Calculated properties

1. indium gallium aluminum antimonide (InGaAlSb3) [Imm2, orthorhombic]: DFT (PBEsol) crystallographic density Dx 5.189 g cm⁻³, nearest-neighbor distance averaged over all atoms 2.692 Å, cell parameter a 4.430 Å, length of lattice vector b 4.437 Å, c-axis length 18.78 Å, ⟨d⟩ from the Sb site to its 4 NNs 2.715 Å
2. magnesium zinc selenide (MgZn2Se3) [I-4m2, tetragonal], on the lattice of MgZn2S3: HSE06@PBE theoretical band gap 3.40 eV
3. titanium aluminum nitride (TiAlN) [I-4m2, tetragonal]: DFT (LDA) (remark: doubtful: it includes the strain energy of another functional's geometry) formation energy from the elements -1.18 eV per atom
4. TiW2 intermetallic [I4/mmm, tetragonal]: DFT (PBEsol) bulk modulus K 229 GPa
5. alpha-MoB2 [P6/mmm], at 15 GPa: DFT (PBEsol) Debye characteristic temperature from elastic data 810.8 K [expt.: MoB2 (phase not stated) at ambient pressure: Debye temperature 534 K (calorimetric, low temperature, acoustic modes only convention, low-temperature heat capacity)]
6. B3 aluminum monophosphide, at 8 GPa: rSCAN V/N 18.9 Å³/atom
7. hexagonal NiSe [P63/mmc]: DFT (PBEsol) crystallographic density Dx 7.755 g cm⁻³, nearest-neighbor distance averaged over all atoms 2.464 Å, cell parameter a 3.651 Å, c-axis length 5.107 Å, ⟨d⟩ from the Se site to its 6 NNs 2.464 Å [expt.: density 7.2 g/cm³ (hexagonal, 298 K), a = 3.661, c = 5.356 Å (hexagonal NiAs type, 293 K, powder X-ray diffraction)]
8. TiWRuIr intermetallic [P4mm, tetragonal], on the lattice of TiWRuCu: DFT (r2SCAN) nearest-neighbor distance averaged over all atoms 2.530 Å, ⟨d⟩ from the Ir site to its 14 NNs 2.841 Å
9. 3R-calcium disilicide [R-3m, rhombohedral]: optB88-vdW electronic DOS in a window of about ±0.2 eV centered on the Fermi energy 0.206 states/eV per atom, mean carrier speed at the Fermi energy 4.134 10⁵ m/s, free-carrier plasma energy averaged over all directions 2.190 eV, unscreened plasma energy in the basal plane 1.866 eV, ħω_p,c 2.724 eV, direction-averaged resistivity scaling figure of merit (ρ0λ) 51.70 10⁻¹⁶ Ω m²
10. Al2S3 (dialuminum trisulfide) [R-3c, rhombohedral]: PET-OMAD-S (machine-learned potential) GH 53.22 GPa, VRH Young's modulus 135.5 GPa, single-crystal elastic constant C11 176.2 GPa, single-crystal elastic constant C12 66.91 GPa, single-crystal elastic constant C13 59.05 GPa, single-crystal elastic constant C33 174.5 GPa
11. LaCu2 intermetallic [P6/mmm, hexagonal], +2.4% uniaxial strain along [0001], other dimensions held: DFT (PBEsol) ρλ figure of merit for basal-plane transport 9.683 10⁻¹⁶ Ω m², ρ × λ parallel to the c axis 16.20 10⁻¹⁶ Ω m², total energy per atom referenced to zero strain 2.878 meV/atom, uniaxial tensile stress (negative in compression) 1.768 GPa
12. delta-HAlO2 [Pmn21, orthorhombic], +3% biaxial strain in the (001) plane, other dimensions held: r²SCAN+rVV10 (remark: doubtful) hole eff. mass (directional harmonic avg.) 1.903 m₀